First-principles data

compound	symmetry	case	functional	remark	result	experiment
GeSiCSn	P3m1, No. 156	substitutional boron impurity at the carbon site, 25% B doping	DFT (PBE)	-	density of states within about 0.4 eV of the Fermi energy 0.121 states/eV per atom	-
beta-Ga$_{2}$O$_{3}$(100) surface	C2/m, No. 12	17.9 Å thick	DFT (PBEsol)	-	calculated band gap 2.2 eV	bulk Ga2O3 (β, C2/m): optical gap 4.7 eV (single crystal, (100) face, UV transmission)
NiSi$_{2}$	-	(111) surface slab, ~9 Å thick, outermost Si replaced by V	DFT (PBEsol)	-	magnetization M 0.3 μ_B/atom	-
BaFe$_{2}$S$_{4}$(100) surface	I4/m, No. 87	3.6 Å thick	DFT (PBE)	doubtful: it includes the strain energy of another functional's geometry	surface energy γ 0.2 J/m^2	-
Y$_{3}$Sc$_{2}$Al$_{2}$N$_{7}$	R3m, No. 160	-	HSE06 hybrid DFT	-	calculated widest DOS gap near the Fermi level E$_{F}$ 1.099 eV; calculated energy gap between occupied and unoccupied states 1.099 eV	-
Sb	-	(11-20) surface slab, thickness: approx. 11 Å	DFT (PBE)	-	a-axis length 4.585 Å; b-axis lattice constant 6.341 Å; mean nearest-neighbor separation 2.851 Å; separation of the outermost nuclei along the surface normal 8.438 Å	-
W$_{3}$MoS$_{8}$	Pmm2, No. 25	-	optB88-vdW	-	calculated widest DOS gap near the Fermi level E$_{F}$ 0.814 eV; calculated energy gap between occupied and unoccupied states 0.814 eV	Mo0.25W0.75S2 (alloy, P63/mmc): band gap 2.27 eV (1 layer, 300 K, scanning tunnelling spectroscopy)
CoC$_{2}$N$_{2}$S$_{2}$	C2/m, No. 12	freestanding sheet, number of layers: 2	rev-vdW-DF2	-	mean nearest-neighbor separation 1.406 Å; separation of the outermost nuclei along the surface normal 8.651 Å; average layer spacing d$_{avg}$ 5.694 Å	-